WPd2 (I4/mmm, No. 139) by HSE06 → calculated bandgap energy 0.0 eV
Sc3C2 (P-3m1, No. 164), at a pressure of 15 GPa by WC → calculated bandgap energy 0.0 eV
BaSrGa4O8 (P-31m) by HSE06 → calculated bandgap energy 4.6 eV
AgAlS2 (P3m1, No. 156) by HSE06 → calculated bandgap energy 2.9 eV [lab value: AgAlS2 (I-42d): band gap 3.19 eV (the energy of the direct band-edge exciton, at 300 K, by thermoreflectance spectroscopy, on a single crystal)]